First-principles data

crystal; space group; theory; result; lab value
Pb3Zr5; P63/mcm, No. 193; BEEF-vdW; "length of lattice vector a 8.686 angstrom; unit cell dimension c 5.887 angstrom"; a = 8.529, c = 5.852 Å (diffraction)
V3LiO8; P21/m, No. 11; LAK; "length of lattice vector a 6.689 angstrom; lattice parameter b 3.560 angstrom; unit cell dimension c 11.813 angstrom; lattice parameter β 104.46 degrees"; -
paraelectric SbSI; Pnma; MS2; "length of lattice vector a 8.696 angstrom; lattice parameter b 4.072 angstrom; unit cell dimension c 10.634 angstrom"; a = 8.533, b = 4.104, c = 10.142 Å (powder, 300 K, synchrotron XRD, on the paper's own axes)
β-AlCo; -; OFR2; length of lattice vector a 2.819 angstrom; a = 2.857 Å (CsCl type)
chalcopyrite AlCuSe2; I-42d, No. 122; r²SCAN+D3; "length of lattice vector a 5.562 angstrom; unit cell dimension c 10.996 angstrom"; a = 5.617, c = 10.92 Å (chalcopyrite, 298 K)
cubic Laves phase Co2Sc; -; DFT (LDA); length of lattice vector a 6.666 angstrom; a = 6.928 Å (MgCu2 type)
Ga2BaSi2O8; C2/c, No. 15; PBE+D3; "length of lattice vector a 13.549 angstrom; lattice parameter b 13.306 angstrom; unit cell dimension c 8.758 angstrom; lattice parameter β 100.76 degrees"; -
C15 ZrMo2; Fd-3m; B3LYP; length of lattice vector a 7.639 angstrom; a = 7.596 Å (C15)
ilmenite-type TiMgO3; -; DFT-r2SCAN; "length of lattice vector a 5.062 angstrom; unit cell dimension c 13.903 angstrom"; a = 5.054, c = 13.905 Å (geikielite, powder, 298 K, after cooling from 890 C, X-ray diffraction)